Compound  Space group  System  Theory  Remark  Volume [Å³ per atom]  expt.
anti-post-perovskite V3PN  -  -  DFT (r2SCAN)  -  11.0  -
Sr2Ge2Se5  P2_1/c, monoclinic  -  r²SCAN+rVV10  -  26.5  -
Sc1.8In0.2Si2O7  C2/m  random alloy  DFT (r2SCAN)  -  11.6  -
Sr0.969Ni0.031O  Fm-3m  random alloy  DFT (r2SCAN)  -  17.1  -
Y2PtS  Cmcm  -  DFT (r2SCAN)  -  22.0  -
Ba5Nb3.5Ta0.5O15  P-3m1, trigonal  chemically disordered alloy  DFT (r2SCAN)  -  14.4  -
Ir0.5Co1.5Al9  P2_1/c, monoclinic  chemically disordered alloy  DFT (r2SCAN)  -  15.1  -
SrSn0.75Hf0.25O3  I4/mcm, tetragonal  chemically disordered alloy  DFT (r2SCAN)  The cell didn't keep the structure that is given, since the atoms of one kind of site moved 0.32 Å together, so its values are those of a distorted form  13.4  -
beta-CrPO4  Cmcm  -  r²SCAN+U  -  10.3  CrPO4 (Imma): volume 11.74 Å³/atom (diffraction)
zinc-blende HgTe  -  -  r²SCAN+rVV10  -  34.7  volume 34.01 Å³/atom (diffraction)
EuSn  Cmcm, orthorhombic  -  DFT (r2SCAN)  -  32.2  -
Mn0.5Rh0.5Sn2  I4/mcm  random alloy  DFT (r2SCAN)  -  20.4  -
Sn4P3  R-3m, rhombohedral  -  DFT (r2SCAN)  -  23.3  -
Hf0.5Zr0.5Ge2  Cmcm, orthorhombic  chemically disordered alloy  DFT (r2SCAN)  -  18.0  -
ZnIn2Se2Te2  I-4, tetragonal  chemically disordered alloy  r²SCAN+rVV10  -  30.1  -
Ag0.75Cu0.25AlTe2  I-42d, tetragonal  chemically disordered alloy  r²SCAN+rVV10  -  29.4  -